{"compound": "wurtzite lithium chloride", "method": "HSE06@PBE", "calculated electronic band gap [eV]": 7.30, "experiment": "LiCl (NaCl structure, Fm-3m): band gap 9.4 eV"}
{"compound": "lutetium trifluoride", "space_group": "P-3m1", "system": "-3.6% axial strain along [0001] at fixed cross-section", "method": "r²SCAN", "calculated electronic band gap [eV]": 7.09}
{"compound": "tetragonal SrCuO₂", "method": "LDA", "calculated electronic band gap [eV]": 0.00, "experiment": "SrCuO2 (phase not stated): optical gap 1.8 eV"}
{"compound": "Al₃P₂As", "space_group": "P3m1", "system": "+1% uniaxial deformation along [0001]", "method": "GW (G0W0 from PBE)", "calculated electronic band gap [eV]": 2.31}
{"compound": "GeSiN₂O", "space_group": "P2₁", "system": "-1.5% equibiaxial strain in (100)", "method": "GGA-PBEsol", "calculated electronic band gap [eV]": 3.80}
{"compound": "Y₂GeSiO₇", "space_group": "Cm", "system": "+1% uniaxial deformation along [001]", "method": "WC", "calculated electronic band gap [eV]": 4.47}
{"compound": "Nb2CuAl", "space_group": "Pmmm", "system": "+0.5% biaxial strain in the (001) plane", "method": "LAK", "calculated electronic band gap [eV]": 0.00}
{"compound": "ZrAl", "space_group": "P4/mmm", "system": "+1.6% axial strain along [001] at fixed cross-section", "method": "LDA", "calculated electronic band gap [eV]": 0.00, "experiment": "unstrained ZrAl (Cmcm): band gap 0 eV (metallic, no gap)"}
{"compound": "ordered TiSi₀.₅Ge₀.₅", "space_group": "Pmmm", "system": "+0.75% equibiaxial strain in (001)", "method": "GGA-PBEsol", "calculated electronic band gap [eV]": 0.00}
{"compound": "Zn2SnSiO6", "space_group": "R3", "system": "-2.4% biaxial strain in the (0001) plane", "method": "mBJ", "calculated electronic band gap [eV]": 4.63}
{"compound": "Na₃AsSe₃", "space_group": "P2₁3", "system": "+2.4% equibiaxial strain in (001)", "method": "GGA-PBEsol", "calculated electronic band gap [eV]": 1.96}
{"compound": "dicesium sodium yttrium hexachloride", "space_group": "Fm-3m", "method": "HSE06@PBE", "calculated electronic band gap [eV]": 6.65}
{"compound": "AuSn₈Sb", "space_group": "C222", "system": "pressure: 2 GPa", "method": "GGA-PBE", "calculated electronic band gap [eV]": 0.00}
{"compound": "wurtzite magnesium telluride", "space_group": "P6₃mc", "method": "PBEsol+D3", "calculated electronic band gap [eV]": 2.58, "experiment": "band gap 3.49 eV (β, wurtzite, direct)"}
{"compound": "ordered Ga₀.₅Al₀.₅P₀.₂₅As₀.₇₅", "space_group": "Cm", "system": "+2% uniaxial deformation along [100]", "method": "HSE06@PBE", "calculated electronic band gap [eV]": 1.79}
{"compound": "Janus SnSSe", "method": "PBE+D3(BJ)", "calculated electronic band gap [eV]": 0.75, "experiment": "SnSSe (alloy, P-3m1): band gap 1.59 eV (nanostructure, diffuse reflectance)"}